gamma-copper(I) bromide [F$\bar{4}$3m] by r2SCAN (remark: without LO-TO splitting) => highest zone-center phonon 132 cm-1 [experimental value: highest zone-centre phonon 135 cm⁻¹ (77 K, inelastic neutron scattering)]
InAg$_2$YO$_4$ [P$\bar{3}$m1] by r2SCAN (remark: without LO-TO splitting) => highest zone-center phonon 651 cm-1
Co2In2O7 [I41/amd] by r2SCAN+U (remark: without LO-TO splitting) => highest zone-center phonon 726 cm-1
europium(III) chloride [P2$_1$/m] by r2SCAN+rVV10 (remark: without LO-TO splitting) => highest zone-center phonon 240 cm-1